Calculated properties

crystal & space group & system & measured & method & remark & result \\
\hline
AgYS₂ & R3̄m & - & - & PBEsol & - & V/N 20.3 Å³ per atom \\
Zn₁₀SSe₈Te & Cm & -3% (001) biaxial strain & - & PBEsol & - & unit-cell parameter a 27.60 angstrom; lattice constant b 3.885 angstrom; c-axis length 8.203 angstrom; theoretical density 5.509 g/cm3; average nearest-neighbor distance 2.396 angstrom; smallest first-neighbour distance of tellurium 2.534 angstrom \\
RbHg2AsSe & I-4m2 & - & - & MACE-MPA-0 (machine-learned potential) & - & E_f -0.33 eV/atom \\
Cu2Al2Se3Te & C2 & +0.8% uniaxial strain along [100] & - & PBE & - & orientationally averaged effective hole mass (harmonic average) 0.296 m0; strain energy E_s 0.282 meV atom⁻¹; uniaxial stress (tension positive) 0.501 GPa \\
ScCo6Sn4Ge2 & P6/mmm & - & - & PBE & - & E_f -0.24 eV/atom \\
Cu₂Cd₅ & P6₃/mmc & - & - & PBE+D3(BJ) & - & electronic DOS in a window of about ±0.4 eV centered on the Fermi energy 0.234 states/eV per atom \\
GaP & R3̄m & (0001) plane strained biaxially by +1.5%, remaining dimensions unchanged & - & PBEsol & - & minimum optical phonon frequency ω_min at the Γ point (imaginary modes negative) 68.79 cm-1 \\
spinel MgGa₂O₄ & - & - & - & PBE & - & E_f -2.13 eV/atom \\
ScInN2 & P4/mmm & +1.5% uniaxial strain along [001], other dimensions held & - & WC & - & orientationally averaged effective hole mass (harmonic average) 0.521 m0 \\
Ba₂ZrPbO₆ & P4/mmm & -1% (110) biaxial strain & - & HSE06@PBE & - & computed min. direct gap 3.213 eV \\
MgFe₂O₄ & I4₁/amd & (100) plane strained biaxially by +2.4%, remaining dimensions unchanged & - & rigid-ion Morse (force field) & doubtful & strain energy E_s 14.61 meV atom⁻¹; ⟨σ_∥⟩ (tension positive) 8.971 GPa \\
HgSiNP & P3m1 & uniaxial [112̄0] strain of +0.75% & - & PBE & - & minimum optical phonon frequency ω_min at the Γ point (imaginary modes negative) 62.35 cm-1 \\
hcp Nb & P6₃/mmc & - & - & PBE & doubtful & average electron speed at the Fermi level 4.621 10⁵ m/s \\
CaFeH₃ & Pm3̄m & - & - & LDA & - & E_f -0.52 eV/atom \\
Cu₂WO₄ & Fd3̄m & - & Cu2WO4 (P1): volume = 12.58 Å³/atom (diffraction) & SevenNet-l3i5 (machine-learned potential) & - & V/N 12.0 Å³ per atom \\
YHfC₂ & R3̄m & - & - & PET-MAD-S 1.6 (machine-learned potential) & - & polycrystalline shear modulus in the Voigt-Reuss-Hill approximation 106.0 GPa; Hill-averaged Young's modulus 255.6 GPa; elastic constant C11 279.0 GPa; elastic constant C12 70.00 GPa; elastic constant C13 82.06 GPa; elastic constant C33 277.8 GPa \\